Simulation summary

Crystal  Space group  Case  Theory  Result
Co2Si-type GeNi2  -  -  r2SCAN meta-GGA  net spin moment 0.00 μB per atom
Mg2IrGa  P63/mmc  neutral Mg vacancy  r2SCAN meta-GGA  change in net spin moment caused by a single vacancy 0.00 μ_B
Al4CoCu3  Im-3m, No. 229  (211) surface plane, no spin  r2SCAN meta-GGA  work function 4.61 eV
N16NbTi15  Im-3m, No. 229  -  r2SCAN meta-GGA  modulus of elasticity in shear 201 GPa; modulus of elasticity 492 GPa
La12O48ScY11  Cm, No. 8  -  r2SCAN meta-GGA  calculated density 5.68 g/cm³; E_hull (compound itself excluded from the hull) 42 meV atom⁻¹; E_coh per atom 6.38 eV atom⁻¹
GaMgRu  I4mm, No. 107  (001) surface plane  RPBE  RPBE-calculated adsorption energy E_ads for CO -1.15 eV
S3Sc2  Fddd, No. 70  Be_Sc center  the study of a defect (r2SCAN, against HSE06's band edges)  defect formation energy E_f (E_F at midgap, most favorable chemical potentials) 1.43 eV
In3GeO6  R-3  -  HSE06 hybrid DFT  theoretical band-gap energy 1.79 eV
As3SeY4  I4/mmm, No. 139  -  r2SCAN+rVV10  theoretical band-gap energy 0.00 eV
SrGa2O(BO3)2  Cm  -  HSE06 hybrid DFT  theoretical band-gap energy 5.76 eV
KGdS2  R-3m  -  an estimate of Ce³⁺'s light (PBEsol ΔSCF and a learned potential's force constants)  estimated Stokes shift of the Ce³⁺ emission 0.21 eV; predicted full width at half maximum of each of the two Ce³⁺ emission sub-bands at room temperature 183 meV
Ca4Rh7Sb6  Im-3m, No. 229  -  r2SCAN meta-GGA  calculated density 8.00 g/cm³; E_hull (compound itself excluded from the hull) -40 meV atom⁻¹; E_coh per atom 4.46 eV atom⁻¹; density of states at the Fermi energy 0.38 per eV per atom
NiSiV  Pnma, No. 62  -  r2SCAN meta-GGA  maximum magnetic moment on an individual atom 1.33 μ_B; saturation magnetic polarisation J_s 0.00 T; absolute value of the spin polarization at E_F 0.00 %; FM stabilisation energy against the most favourable competing order -40 meV per magnetic atom
MgO6Pb2Te  Fm-3m, No. 225  -  HSE06 with spin-orbit coupling  bandgap calculated using HSE06 with SOC 3.82 eV; VB-edge spin splitting Δ_v from HSE06 0.000 meV; HSE06 k-linear spin-splitting coefficient at the VBM 0.00 eV Å; Rashba contribution to the spin texture at the valence band edge (HSE06) 0.00 %; CBM spin splitting (HSE06) 0.000 meV; coefficient of the k-linear term in the conduction-band-edge spin splitting calculated with HSE06 0.00 eV Å
CrTe5  P2/m  scheme: MBD-FI, parts: layers  HSE06 without dispersion (on r2SCAN+rVV10's structures)  HSE06 exfoliation energy without dispersion correction 2.5 meV/Å²
AlSiS  R-3m  (0001) surface  the study of adsorption in HSE06+D4 (starting from r2SCAN+rVV10's structures)  ΔE_ads(CO) at the HSE06-D4 level -0.10 eV